First-principles data

Mg8GeSb in P4mm
functional: vdW-DF-cx
formation energy: -0.14 eV per atom

Mg2Ta2V2O9 in P-3c1
functional: DFT (r2SCAN)
density: 6.65 g/cm³
energy above competing phases: 10 meV/atom
cohesive energy: 6.49 eV/atom

Ni4SiB in P4/nbm, (211) facet, spin-unpolarized
functional: DFT (r2SCAN)
work function: 4.99 eV

24R-carborundum
functional: HSE06 with spin-orbit coupling where it matters, at 300 K
density-of-states mass of the holes in HSE06: 2.08 mₑ

brannerite-type cadmium metavanadate in C2/m
functional: r2SCAN+U
shear modulus: 45.6 GPa

NaPt3O6 in Cmmm
functional: DFT (r2SCAN)
density: 10.12 g/cm³
energy above competing phases: -21 meV/atom
cohesive energy: 4.38 eV/atom
states at Fermi level: 0.16 per eV per atom

CrMnSi4 in P6222
functional: DFT (r2SCAN)
calculated least direct gap: 0.10 eV

Sc2Al5Si in P4/mmm
functional: DFT (PBEsol)
bulk modulus: 91 GPa

Cs3AlBi2 in P21/c, (001) surface
functional: r2SCAN+rVV10
surface energy: 0.26 J/m²

Cu2HgTiTe4 in P-42m, temperature: 600, bands: hse06, carriers: holes, doping: 19
functional: strained cells' levels (r2SCAN, without spin-orbit coupling)
holes' deformation potential: 1.7 eV

caesium germanium chloride in P21/c
functional: r2SCAN+rVV10
volume: 32.2 Å³ per atom

calcite-type FeBO3 in R-3c, (10-14) surface
functional: DFT (r2SCAN)
ionization potential: 7.01 eV

CsDyCdTe3 in Cmcm, temperature: 300
functional: Boltzmann equation in r2SCAN+rVV10
mean lattice thermal conductivity at 300 K by the Boltzmann equation in r2SCAN: 1.06 W/(m K)
lattice thermal conductivity in its worst direction at 300 K by the Boltzmann equation in r2SCAN: 0.46 W/(m K)
ratio of the best direction's lattice thermal conductivity to the worst's at 300 K by the Boltzmann equation in r2SCAN: 3.44
mean width of the phonons, as a share of their frequency, in r2SCAN with dispersion forces at 300 K: 2.1 %
share of the lattice thermal conductivity that is tunnelling between modes in r2SCAN with dispersion forces at 300 K: 7.00 %

Ba2MoO5 in P212121, (010) surface
functional: DFT (r2SCAN)
surface energy: 0.47 J/m²

Mg2ZrS3 in P-3m1
functional: r2SCAN+rVV10
contrast of the reflectance between polarisations at 1550 nm: 70 points

Cs4CoTiO6 in Amm2
functional: r2SCAN+U
formation energy: -1.97 eV per atom

InGa3N4 in P-43m, temperature: 300
functional: Boltzmann equation in PET-MAD, on a structure that the potential relaxed and DFT didn't
share of the lattice thermal conductivity that is tunnelling between modes at 300 K by the Boltzmann equation in a learned potential: 1.00 %
share of the heat-carrying phonons' scattering that is by four-phonon collisions at 300 K by the Boltzmann equation in a learned potential: 5.0 %
free path beyond which half of the heat is carried at 300 K by the Boltzmann equation in a learned potential: 226.4 nm
lattice thermal conductivity along a at 300 K by the Boltzmann equation in a learned potential: 92.74 W/(m K)
lattice thermal conductivity along b at 300 K by the Boltzmann equation in a learned potential: 92.74 W/(m K)
lattice thermal conductivity along c at 300 K by the Boltzmann equation in a learned potential: 92.74 W/(m K)
lab value: In0.25Ga0.75N (alloy, P63mc): thermal conductivity = 2.8 W/(m K) (film, 608 nm, 295 K, time-domain thermoreflectance)

Cd5P2I4 in Pm
functional: r2SCAN+rVV10
bulk modulus: 25 GPa

Ti4As3 in I-43d
functional: DFT (PBEsol)
shear modulus: 82 GPa
Young's modulus: 207 GPa

BiSbTe3 in C2/m, (100) facet
functional: r2SCAN+rVV10
surface energy: 0.20 J/m²

Pb3ZnO4 in P213, (110) facet
functional: DFT (r2SCAN)
surface energy: 0.36 J/m²

CuSc2PS2 in R3m
functional: hybrid DFT (HSE06)
calculated band gap: 0.74 eV

ScMgAl2 in I4/mmm, (101) surface
functional: r2SCAN+rVV10
work function: 3.70 eV

LiMg2SbP in Cmcm
functional: rev-vdW-DF2
volume: 22.7 Å³ per atom

MgBeSiO4 in R3
functional: r2SCAN, Reuss's bound at 300 K
Reuss bulk modulus at 300 K by r2SCAN: 145.4 GPa

NaGaSb4 in Pnma, temperature: 300
functional: r2SCAN+rVV10
lattice thermal conductivity along c at 300 K by the Boltzmann equation in r2SCAN: 0.41 W/(m K)

CaNd2B15H2 in I4/mmm
functional: DFT (r2SCAN)
contrast of the reflectance between polarisations at 633 nm: 3 points
mean ε2 of the transitions between bands from 800 to 2500 nm: 16.2
mean absorption of a small sphere in water from 700 to 1350 nm: 27.2 μm² per μm³
mean absorption of a small sphere in water from 400 to 700 nm: 7.2 μm² per μm³

NiInO3 in P63/mmc, double counting: following, bands: r2scan, kelvin: 600
functional: r2SCAN+DMFT at 600 K
remark: with mostly assumed scattering
paramagnet's electronic thermal conductivity at 600 K by DMFT: 5.7 W/(m K)

La2(SO4)(SeO3)2 in C2/c, temperature: 300
functional: Boltzmann equation in PET-MAD, on a structure that the potential relaxed and DFT didn't
mean lattice thermal conductivity at 300 K by the Boltzmann equation in a learned potential: 0.87 W/(m K)
lattice thermal conductivity in its best direction at 300 K by the Boltzmann equation in a learned potential: 1.01 W/(m K)
lattice thermal conductivity in its worst direction at 300 K by the Boltzmann equation in a learned potential: 0.65 W/(m K)
ratio of the best direction's lattice thermal conductivity to the worst's at 300 K by the Boltzmann equation in a learned potential: 1.56
mean lattice thermal conductivity with one isotope of each element at 300 K by the Boltzmann equation in a learned potential: 0.88 W/(m K)
mean width of the phonons, as a share of their frequency, at 300 K by the Boltzmann equation in a learned potential: 7.27 %

PdBe5 in F-43m, (111) surface
functional: DFT (r2SCAN)
surface energy: 2.26 J/m²

CoRu3Sb9Te3 in R-3, (3-1-24) facet, spin-unpolarized
functional: DFT (r2SCAN)
surface energy: 0.93 J/m²

ZnBeTe2 in I-42d
functional: HSEsol, of the electrons alone, at long wavelengths
birefringence: 0.026
refractive index: 2.687